Computed values

Calculations on Zn3PdBa (space group #221) with HSEsol yield a density of states within about 0.2 eV of the Fermi energy of 0.334 states/eV per atom.
Calculations on WIrO4 (space group #109) (uniaxial [100] strain of +0.8%) with CHGNet 0.3.0 (machine-learned potential) yield a volume per atom of 11.6 Å³/atom.
With DFT-LDA, we obtain for Au4Mo (space group #87) a density of states within about 0.2 eV of the Fermi energy of 1.174 states/eV per atom.
With LAK, we obtain for Pt3Ta (space group #221) (biaxially strained by -2% in the (110) plane) a density of states within about 0.2 eV of the Fermi energy of 0.981 states/eV per atom and an average Fermi velocity of 2.838 10⁵ m/s.
Calculations on CaH2 (space group Fm-3m) (-0.5% biaxial strain in the (001) plane) with r²SCAN0 yield a theoretical minimum direct band gap of 5.234 eV, an energy relative to the unstrained structure of 0.330 meV/atom and a mean in-plane normal stress in the tension-positive convention of -0.581 GPa.
Calculations on Ga7InTe2Se6 (space group #156) (biaxially strained by +0.8% in the (0001) plane) with PET-OMat-S+D3(BJ) (machine-learned potential) yield an energy relative to the unstrained structure of 0.953 meV/atom and a mean in-plane normal stress in the tension-positive convention of 0.714 GPa.
With GAM, we obtain for Cs2MnF2Br4 (space group I4/mmm) (on the lattice of Cs2MnF2Cl4) a magnetic moment per atom of 0.34 Bohr magnetons per atom.
Calculations on BAl6P2As5 (space group #44) with DFT (r2SCAN) yield a theoretical band gap of 0.97 eV.
Calculations on Zn6Cu4PdCo (space group #139) with HISS yield a theoretical band gap of 0.00 eV.
Calculations on ZnCu2GeS4 (space group #40) with DFT (r2SCAN) yield a density of states within about 0.4 eV of the Fermi energy of 0.315 states/eV per atom.
Experimentally, Sn3Pd (Cmce) has a = 17.147, b = 6.458, c = 6.488 Å (diffraction, on the paper's own axes). With DFT (r2SCAN), we obtain for Sn3Pd (space group #64) (biaxially strained by -1% in the (001) plane) an a of 17.15 Å, a cell length b of 6.444 Å, a unit-cell parameter c of 6.583 Å, a ρ of 8.444 g/cm^3, an average distance from each atom to its closest neighbor of 2.810 Å and a d_min(Pd–first shell) of 2.799 Å.
With DFT (PBEsol), we obtain for Bi2SbTe4 (space group #74) a density of states within about 0.4 eV of the Fermi energy of 0.371 states/eV per atom.
Calculations on Zr2W2N3 (space group C2/m) with HISS yield a theoretical band gap of 0.00 eV.
Calculations on TiSi4C5 (space group #160) with LAK yield a harmonic average of the effective mass of holes over crystal directions of 0.828 m_0.
With hybrid DFT (HSE06), we obtain for GaBi2S4Cl (space group #12) (pressure: 1.5 GPa) a theoretical minimum direct band gap of 2.321 eV.
With WC, we obtain for NbScBa2O6 (space group #38) (biaxially strained by -1.5% in the (010) plane) an electron band mass of 0.89 m_0.
Calculations on CdH12TeO9 (space group #146) (pressure: 3 GPa) with TPSS (remark: doubtful) yield a harmonic average of the effective mass of holes over crystal directions of 4.243 m_0.
Calculations on Ga7As3Bi4 (space group R3m) with PET-OMAD-S (machine-learned potential) yield a single-crystal elastic constant C44 of 19.58 GPa, a Poisson's ratio νH in the Hill approximation of 0.304, an aggregate compressional wave velocity VP of 3.366 km s⁻¹, a transverse sound velocity vt of the polycrystalline aggregate of 1.787 km s⁻¹ and a Debye temperature ΘD from the average sound velocity of 196.6 K.
With PET-OMat-S (machine-learned potential), we obtain for Ni3Pt2Ga (space group Cmmm) (remark: without LO-TO splitting) a highest optical phonon frequency at Γ of 242 cm⁻¹.
Calculations on WTaN2 (space group #187) (biaxially strained by -1.2% in the (0001) plane) with PET-OMat-S (machine-learned potential) yield an energy relative to the unstrained structure of 5.928 meV/atom and a mean in-plane normal stress in the tension-positive convention of -7.250 GPa.
With DFT (PBEsol), we obtain for Al2CuCo2IrMn2 (space group #42) an E_f of -0.33 eV/atom.
As measured, Ag3AsO4 (P-43n) at ambient pressure has a volume of 14.31 Å³/atom (diffraction). With SG4, we obtain for Ag3AsO4 (space group P-43n) (at 2 GPa) a volume per atom of 13.9 Å³/atom.
With EAM (force field), we obtain for AlCu2Pd (space group #123) (remark: doubtful: it relaxed to a cell whose proportions differ from the given one's by over 8%; without LO-TO splitting) a highest optical phonon frequency at Γ of 287 cm⁻¹.
With DFT (PBEsol), we obtain for Mn4ZrHf (space group #216) (parallel spin alignment) a density of states within about 0.2 eV of the Fermi energy of 1.068 states/eV per atom, a spin polarisation of the electronic states near the Fermi level of 36.88 % and a largest local magnetic moment (spin contribution) of 0.788 μ_B.
Calculations on Sn2InAu2 (space group #194) with MVS yield a theoretical band gap of 0.00 eV.
Calculations on SnAu3 (space group #59) with MACE-MPA-0 (machine-learned potential) (remark: without LO-TO splitting) yield a highest optical phonon frequency at Γ of 119 cm⁻¹.
Calculations on Pb2SnSSe2 (space group Imm2) with optB88-vdW yield a volume per atom of 28.1 Å³/atom.
Calculations on A15 Nb3Si (biaxially strained by -2.25% in the (001) plane) with r²SCAN+rVV10 (remark: doubtful) yield an energy relative to the unstrained structure of 16.56 meV/atom.
Calculations on Be2BO3H (space group #167) (biaxially strained by +1.5% in the (0001) plane) with hybrid DFT (HSE06) yield an electron band mass of 1.31 m_0.
With MACE-MPA-0 (machine-learned potential), we obtain for InMn5 (space group #65) (uniaxial [010] strain of +1%) a volume per atom of 13.1 Å³/atom.
With PET-OMat-S (machine-learned potential), we obtain for CrCaS2 (space group #129) a lowest ω_opt(Γ) (< 0 if imaginary) of 25.83 cm⁻¹.
Calculations on Au3CuRb4O8 (space group #8) (pressure: 1.5 GPa) with DFT (PBEsol) yield an electron band mass of 2.19 m_0.